DFT results

| Formula | Symmetry | System | Theory | Remark | Result | experiment |
|---|---|---|---|---|---|---|
| tetragonal Pb2Sn2STe3 | P4/mmm, tetragonal | - | r2SCAN | - | lattice constant a 4.497 Å; lattice constant c 12.60 Å; density 6.951 g/cm³; mean distance to the nearest neighbour 3.078 Å | - |
| monoclinic GaNF | C2/m, monoclinic | - | TASK | doubtful | hole mass (harmonic mean over directions) 2.768 m_e | - |
| rhombohedral NbTiCSi | R3m, rhombohedral | - | PET-MAD-S 1.6 (machine-learned potential) | - | lowest optical phonon at the zone centre (negative if imaginary) 202.1 cm⁻¹ | - |
| tetragonal BeHg4Se5 | I-4, tetragonal | +1.6% biaxial strain in the (100) plane | r2SCAN | - | lattice constant c 6.090 Å; density 7.468 g/cm³; mean distance to the nearest neighbour 2.471 Å; shortest distance from Be to its first shell of neighbours 2.262 Å; longest distance from Be to its first shell of neighbours 2.269 Å; strain normal to the (100) plane -2.061 % | - |
| tetragonal BeAg2SnSe4 | I-42m, tetragonal | +2% biaxial strain in the (001) plane | PBEsol | - | volume 24 Å³ per atom | - |
| monoclinic C34H16 | P2_1/c, monoclinic | -2.25% biaxial strain in the (001) plane, other dimensions held | vdW-DF-cx | - | mean electron mass 1.31 electron masses | - |
| ZrTi3O8 | Pm | +2.4% uniaxial strain along [010] | PBEsol | doubtful | mean electron mass 3.05 electron masses | - |
| monoclinic SrBa2PbTe4 | P2/m, monoclinic | - | WC | - | computed band gap 1.7 eV | - |
| orthorhombic Sr3ZnO4 | Amm2, orthorhombic | on the lattice of Ba3ZnO4 | DD-r2SCANH | - | computed band gap 3.9 eV | - |
| BaRuO3 | P21/m | - | LDA | - | volume 13 Å³ per atom | BaRuO3 (R-3m): volume 13.78 Å³/atom (diffraction) |
| PbCO3 | R32 | - | r2SCAN | - | volume 15 Å³ per atom | PbCO3 (Pnma): volume 13.50 Å³/atom (diffraction) |
| monoclinic PbBe2ZnSe4 | Pm, monoclinic | - | r2SCAN | - | mean distance from the Be site to its 4 nearest neighbours 2.331 Å | - |
| monoclinic Bi2WO6 | C2/m, monoclinic | -2% biaxial strain in the (100) plane | PET-OMAD-S (machine-learned potential) | - | volume 13 Å³ per atom | unstrained Bi2WO6 (C2/m): volume 14.40 Å³/atom (diffraction) |
| triclinic C10H12Br2CuN4O2 | P-1, triclinic | - | HSE06+D3(BJ) | - | net moment 0.0 μB per atom | - |
| monoclinic TaPtS4 | P2/m, monoclinic | at 2 GPa | optB88-vdW | - | density of states within about 0.2 eV of the Fermi level 0.566 states/eV per atom | - |
| cubic Hf3TaC4 | Pm-3m, cubic | - | TPSS | - | energy of formation -1.0 eV per atom | - |
| monoclinic C5H8NO3PS | P2_1/c, monoclinic | at 4.5 GPa | rVV10 | - | lowest optical phonon at the zone centre (negative if imaginary) 62.48 cm⁻¹ | - |
| cubic CuIn4GaO8 | F-43m, cubic | - | MACE-MPA-0 (machine-learned potential) | - | longitudinal speed of sound in a polycrystal 5.370 km/s; transverse speed of sound in a polycrystal 2.741 km/s; elastic Debye temperature 387.0 K | - |
| tetragonal BaMnSb | P4/nmm, tetragonal | - | MS2 | not the ground state | density of states within about 0.2 eV of the Fermi level 0.528 states/eV per atom; spin polarisation near the Fermi level -80.53 %; largest spin moment on one atom 3.745 μB | - |
| cubic Rb2LiNiF6 | Fm-3m, cubic | spins alternating (111) planes | r2SCAN-L | doubtful: it includes the strain energy of another functional's geometry | energy relative to the ferromagnetic start 19.50 meV per Ni atom | - |
| tetragonal Hf4PtPd | P4/mmm, tetragonal | +1.5% biaxial strain in the (001) plane | r2SCAN | - | strain normal to the (001) plane -1.954 % | - |
| C4H8CuN2O4 | P21/c | at 6 GPa | HSE06+D3 | - | density 2.659 g/cm³; mean distance to the nearest neighbour 1.162 Å; shortest distance from N to its first shell of neighbours 1.016 Å; longest distance from N to its first shell of neighbours 1.017 Å; change in volume -15.84 % | - |
| triclinic C17H15NO4 | P1, triclinic | -1% biaxial strain in the (001) plane | rVV10 | - | computed band gap 2.2 eV | - |
| Na2MnI6 | Fm-3m | - | HSE06 | - | computed band gap 0.0 eV | - |